GGA-PBEsol gives Pb5SSe3Te [I4mm] an atomic volume of 29 Å^3/atom.
BLYP gives KCN [R3m] (at 10 GPa) a harmonic mean of the directional hole effective masses of 3.247 mₑ.
GGA-PBEsol predicts that Hf3Pt [Cmcm] has a ΔEf of -0.5 eV per atom.
rev-vdW-DF2 predicts that FePSe4 [#12] has an electronic DOS in a window of about ±0.2 eV centered on the Fermi energy of 0.455 states/eV per atom, a spin polarisation near the Fermi level of -62.99 % and a largest on-site spin moment of 0.945 μB.
HSE03 predicts that cesium cobalt trichloride [#194] ((0001)-plane biaxial strain: +0.75%) has a calculated energy gap of 2.9 eV.
GAM predicts that titanium monoselenide [#62] ((001)-plane biaxial strain: -1.2%) has an electronic DOS in a window of about ±0.2 eV centered on the Fermi energy of 0.510 states/eV per atom, an energy difference ΔE with respect to the unstrained lattice of 3.508 meV atom⁻¹ and a mean in-plane normal stress in the tension-positive convention of -2.143 GPa.
r²SCAN predicts that aluminum orthovanadate [#63] (remark: doubtful) has an electron effective mass m* of 2.40 mₑ.
GGA-PBEsol gives BaMg2Si2O7 [#15] (-2% [100] uniaxial strain) (remark: doubtful) a harmonic mean of the directional hole effective masses of 5.882 mₑ.
PET-OMat-S (machine-learned potential) predicts that In3As2Sb [#164] has an elastic constant C44 of 22.63 GPa, a Voigt-Reuss-Hill Poisson ratio ν_VRH of 0.361, a longitudinal wave velocity of the polycrystalline aggregate of 3.300 km/s, a shear sound speed (polycrystalline) of 1.538 km/s and a ΘD (elastic) of 175.3 K.
PET-OMat-S (machine-learned potential) predicts that WIr7 [#225] has a Hill-averaged shear modulus GH of 203.3 GPa, a Young's modulus (Voigt–Reuss–Hill average) of 509.7 GPa, an elastic constant C11 of 548.3 GPa, an elastic constant C12 of 242.7 GPa, an elastic constant C44 of 246.2 GPa and a Voigt-Reuss-Hill Poisson ratio ν_VRH of 0.253.
AM05 predicts that CoCu2In4 [R-3m] has an electronic DOS in a window of about ±0.2 eV centered on the Fermi energy of 0.549 states/eV per atom, a spin polarisation near the Fermi level of -29.15 % and a largest on-site spin moment of 0.805 μB.
PET-OMat-S (machine-learned potential) gives Ta2MoCo8Ni [#156] a lowest zone-centre optic mode frequency (negative when imaginary) of -41.55 1/cm.
r²SCAN predicts that Co7Ir [#139] has a magnetic moment per atom of 1.8 Bohr magnetons per atom.
TASK predicts that Rh [R-3m] (at 1.5 GPa) has an electronic DOS in a window of about ±0.2 eV centered on the Fermi energy of 1.439 states/eV per atom and an average Fermi velocity of 4.278 10⁵ m/s.
r2SCAN+D3(BJ)-ATM gives ZrTiN2 [#5] an atomic volume of 11 Å^3/atom.
r2SCAN+D3(BJ) predicts that AsNO [I212121] (on the lattice of PNO) has a calculated energy gap of 3.4 eV.
PET-OMAD-S (machine-learned potential) predicts that CsGeTaS5 [P-1] (+1.2% biaxial strain in the (001) plane) has an atomic volume of 26 Å^3/atom.
r²SCAN gives U3ReO12 [Im-3m] (+0.75% biaxial strain in the (110) plane) a magnetic moment per atom of 0.1 Bohr magnetons per atom.
HSE gives Pb2TiSnO6 [Pmm2] an atomic volume of 13 Å^3/atom.
r2SCAN-L gives TaNbVN3 [#156] ((0001)-plane biaxial strain: +0.5%) an atomic volume of 10 Å^3/atom.
HSE06+D3 predicts that COSe [#160] ((10-10)-plane biaxial strain: +1.5%) (remark: without LO-TO splitting) has a highest Γ-point phonon frequency of 2066 1/cm.
LDA (VWN) gives AsSb [P21/m] a calculated energy gap of 0.0 eV. Experiment gives AsSb (R3m) a band gap of 0 eV (metallic, no gap).
GGA-PBEsol gives Sb3GaS4Te2 [#8] an atomic volume of 31 Å^3/atom.
GGA-PBEsol predicts that Au7Cu2 [#12] has an atomic volume of 16 Å^3/atom.
PET-OMAD-S+D3(BJ) (machine-learned potential) gives BiAsTe3 [#160] a ΔEf of -0.1 eV per atom.
r²SCAN gives Ag2SbGaTe4 [#42] an electronic DOS in a window of about ±0.4 eV centered on the Fermi energy of 0.148 states/eV per atom.
DD-RSH-CAM predicts that C6H6Cl6FeO9Ru2 [#2] (pressurized to 1 GPa) has a magnetic moment per atom of 0.1 Bohr magnetons per atom.
RS-DDH gives Cd2SeTe [#156] (+3% [0001]/[11-20] shear strain) a calculated minimum direct band gap of 1.076 eV.
HSE gives Pb2ZnSnS4 [#166] a calculated minimum direct band gap of 0.610 eV.
PET-OMat-S (machine-learned potential) predicts that Pt4Ge [#2] has an atomic volume of 16 Å^3/atom.
PET-OMAD-S (machine-learned potential) gives LaAu4Ga3 [P4/mmm] an atomic volume of 20 Å^3/atom.
HSE gives Ca2Co2Cu [#71] (two-up, one-down spin sequence) a calculated energy gap of 0.0 eV.